L12 YPd3 [Pm-3m]; HSE06; magnetic moment: 0.07 μB/atom
zinc blende ZnSe; revPBE+D3; computed least direct gap: 1.49 eV [experiment: band gap = 2.82 eV]
fluorite EuF2; optB86b-vdW; bulk modulus: 73 GPa [experiment: bulk modulus = 64.4 GPa (fluorite, 300 K, adiabatic, ultrasonic pulse)]
PbBi2S4 [Pnma]; PBE+D3; computed band gap: 1.08 eV
scheelite HfGeO4; HSEsol; formation energy: -2.80 eV/atom
CuSO4 [Pnma]; r²SCAN+D4, with HSE06's ε∞; static dielectric constant: 7.1 [experiment: static permittivity = 10.31 (291 K, at 63 MHz, powder value converted to compact solid, high-frequency powder measurement)]
Fe2Ge3 [P-4c2]; PBE; magnetic moment: 0.00 μB/atom
Heusler Ni2ZrAl; HSE06; volume: 14.1 Å³/atom
FeTe2O5Br [P21/c]; revPBE+D3 (remark: D3 may have made this false); computed least direct gap: 1.07 eV
cubic Cs2AgSbCl6; optB86b-vdW; formation energy: -1.50 eV/atom
CrC6O6 [Pnma]; LAK; lattice constant a: 11.280 Å; lattice constant b: 10.794 Å; lattice constant c: 6.097 Å [experiment: a = 11.769, b = 11.092, c = 6.332 Å (diffraction, on the paper's own axes)]
perovskite BaZrS3 [Pnma]; SCAN; lattice constant a: 7.133 Å; lattice constant b: 10.024 Å; lattice constant c: 7.018 Å [experiment: a = 7.056, b = 9.962, c = 6.996 Å (distorted perovskite (GdFeO3 type), single crystal, 100 K, Pnma setting, single-crystal X-ray diffraction, on the paper's own axes)]
CsCl-type HfRh; PBE; volume: 17.5 Å³/atom [experiment: volume = 16.80 Å³/atom (diffraction)]
inverse spinel CuFe2O4 [Imma]; r²SCAN+D3 (remark: D3 may have made this false); magnetic moment: 0.14 μB/atom [experiment: CuFe2O4 (spinel, Fd-3m): saturation moment per atom = 0.186 μB (0 K)]
CaB6 [Pm-3m]; r²SCAN; volume: 10.1 Å³/atom [experiment: volume = 10.21 Å³/atom (diffraction)]
Tl2SnS3 [C2/m]; AM05; volume: 28.0 Å³/atom [experiment: volume = 27.15 Å³/atom (diffraction)]
PtSe2 [P-3m1]; r²SCAN0 (remark: it relaxed far from the starting structure); computed band gap: 1.88 eV [experiment: PtSe2 (1T, P-3m1): band gap = 0.62 eV (film, bilayer, scanning tunneling spectroscopy)]
CsCdAuS2 [Cmme], at the r2SCAN+rVV10 geometry; mTASK; computed band gap: 3.88 eV [experiment: CsCdAuS2 (phase not stated): band gap = 3.0 eV]
PdIn [Pm-3m]; r²SCAN; volume: 17.4 Å³/atom
AuTeI [P21/c]; PBE0; lattice constant a: 8.020 Å; lattice constant b: 7.821 Å; lattice constant c: 7.299 Å; cell angle β: 106.69 degrees [experiment: a = 7.313, b = 7.624, c = 7.255 Å (crystal structure determination, on the paper's own axes)]
D022 VAl3 [I4/mmm]; BEEF-vdW; volume: 14.7 Å³/atom
AgI [F-43m]; r²SCANh; volume: 35.8 Å³/atom [experiment: volume = 34.31 Å³/atom (diffraction)]
NaNO2 [Imm2]; MS2; volume: 13.1 Å³/atom [experiment: volume = 13.00 Å³/atom (30 K, diffraction)]
Nd4InSbS9 [P43212]; LAK; formation energy: -1.80 eV/atom
CsErZnSe3 [Cmcm]; rVV10; formation energy: -1.41 eV/atom
SmBiW2O9 [Pnma]; r²SCAN+D4; lattice constant a: 32.336 Å; lattice constant b: 5.653 Å; lattice constant c: 3.994 Å [experiment: a = 32.38, b = 5.664, c = 3.996 Å (293 K, diffraction, on the paper's own axes)]
CsCl-type TmCd; LDA; elastic constant C33: 95.8 GPa; elastic constant C44: 51.1 GPa; elastic constant C66: 51.1 GPa
alpha-Mg2SiO4; r²SCAN; formation energy: -3.09 eV/atom [experiment: formation enthalpy = -2174 kJ/mol (298 K)]
calcite-type GaBO3, structure from r2SCAN relaxation; G₀W₀@r²SCAN; computed least direct gap: 7.31 eV
sanbornite (BaSi2O5); HSE06+D3 (remark: of the electrons alone, at long wavelengths); refractive index: 1.61; birefringence: 0.0279 [experiment: refractive index = 1.617 (sanbornite (β, orthorhombic), at 589 nm, single value for biaxial crystal)]
euclase (BeAlSiO4(OH)); r²SCAN+D3; bulk modulus: 159 GPa [experiment: bulk modulus = 159 GPa (euclase, single crystal, isothermal, pressure derivative assumed 4, static compression)]
GdNi [Cmcm]; BEEF-vdW; formation energy: -0.43 eV/atom [experiment: formation enthalpy = -60.6 kJ/mol (powder, direct synthesis calorimetry)]